First-principles data

Crystal	Symmetry	System	Method	Remark	Result	expt.
gallium nitride (GaN)	-	-1% uniaxial strain along [1-100]	WC	-	cell volume per atom 11.4 Å3/atom	unstrained GaN (P63mc): volume = 11.52 Å³/atom (diffraction)
magnesium zinc oxide (Mg5Zn3O8)	R3m	+0.5% biaxial strain in the (0001) plane	rigid-ion Morse (force field)	-	cell volume per atom 9.5 Å3/atom	-
LaIn2BO6	R32	-	MACE-MPA-0 (machine-learned potential)	-	bulk elastic modulus 97 GPa	-
cadmium zinc sulfide (CdZn2S3)	P3m1	-3.6% uniaxial strain along [1-100]	DFT (r2SCAN)	-	CBM effective mass 0.19 m_0	-
Nb2CrSi6	C222	-	MACE-MPA-0 (machine-learned potential)	-	bulk elastic modulus 207 GPa	-
Zn2HfSnO6	R3	+0.8% biaxial strain in the (10-10) plane	DFT (PBE)	-	CBM effective mass 0.29 m_0	-
FeSb	Cmcm	+0.5% biaxial strain in the (001) plane	DFT (PBEsol)	-	largest Fe–ligand distance in the first coordination shell 2.606 angstrom; relative change in the (001) interplanar spacing -0.355 %	-
Al6TeSe3S2	-	sheet, on the lattice of Ga6TeSe3S2	DFT (r2SCAN)	doubtful	CBM depth below vacuum 3.78 eV	-